PET-OMAD-S (machine-learned potential) gives WC-type MoC (+1% biaxial strain in the (10-10) plane) a strain energy per atom of 4.388 meV/atom and an average in-plane stress (σ$_{xx}$ + σ$_{yy}$)/2 (tensile > 0) of 6.895 GPa.
LDA (VWN) gives trigonal PtZrS$_3$Te in P3m1 (-1% biaxial strain in the (0001) plane) (remark: doubtful: the gap is so narrow that the bands may be crossed or inverted) a calculated lowest direct bandgap of 0.665 eV.
DD-r²SCANH predicts that monoclinic BaHf₃Se₈Sr in No. 8 (on the lattice of BaSrHf3S8) has a calculated lowest direct bandgap of 2.154 eV.
TM gives tetragonal ordered Mg$_{0.5}$Cd$_{0.5}$Se in P-4m2 a calculated lowest direct bandgap of 1.760 eV.
DFT-LDA gives orthorhombic NbTaHfC$_2$ in Imm2 (+2% biaxial strain in the (001) plane) a mean density of states in a window of roughly ±0.2 eV centred on E$_F$ of 0.340 states/eV per atom.
hybrid DFT (HSE06) gives rhombohedral CsBrF$_2$ in R-3m (+1.5% biaxial strain in the (0001) plane, other dimensions held) a calculated lowest direct bandgap of 4.902 eV.
rVV10 gives trigonal Sb$_4$Se$_4$BrCl$_3$ in P3m1 (-1.2% uniaxial strain along [1-100]) (remark: without LO-TO splitting) a highest-frequency Γ mode without LO–TO splitting of 209 cm^-1.
PBEsol+DMFT predicts that trigonal Nb$_2$TaHfC$_2$ in P3m1 (on the lattice of TiTaNb2C2) has a max. long-lived d moment (PM state) of 0.085 Bohr magnetons, a maximum short-time (τ = 0) d-shell moment of 1.680 Bohr magnetons and a mass enhancement m*/m of 1.028.
DFT (r2SCAN) predicts that rock-salt NbC (+2% biaxial strain in the (110) plane) has a volume per atom of 11.6 Å^3/atom. Experimentally, unstrained NbC (Fm-3m) has a volume of 11.16 Å³/atom (diffraction).
r²SCAN+rVV10 predicts that monoclinic ordered Sn$_2$Se$_{0.5}$S$_{2.5}$ in Pm has a calculated band gap of 0.00 eV.
BEEF-vdW gives orthorhombic Ga$_2$S$_2$Se in Imm2 a ΔE$_f$ of -0.68 eV per atom.
optB86b-vdW predicts that BiSb3S4Te2 in Pm (remark: doubtful) has a hole conductivity effective mass (directional harmonic mean) of 0.385 m0.
PET-OMAD-S (machine-learned potential) gives orthorhombic Ga$_3$PAs$_2$ in Imm2 a Voigt–Reuss–Hill shear modulus of 39.05 GPa, a Young's modulus (Voigt–Reuss–Hill average) of 98.60 GPa, a Poisson's ratio (Voigt–Reuss–Hill average) of 0.262, an empirically estimated Vickers hardness of 5.897 GPa, an aggregate compressional wave velocity V$_P$ of 4.947 km s⁻¹ and a v$_t$ (polycrystal) of 2.808 km s⁻¹.
DFT-LDA predicts that orthorhombic SnPb₂STeSe in Imm2 has a volume per atom of 27.4 Å^3/atom.
WC gives 3R-CuLaO$_2$ (+1% uniaxial strain along [11-20]) a lowest q = 0 optical phonon frequency ν$_{opt}$ (minus sign if imaginary) of 118.1 cm^-1.
DFT (r2SCAN) predicts that MgCdZn4Se6 in Pmm2 has a hole conductivity effective mass (directional harmonic mean) of 0.358 m0.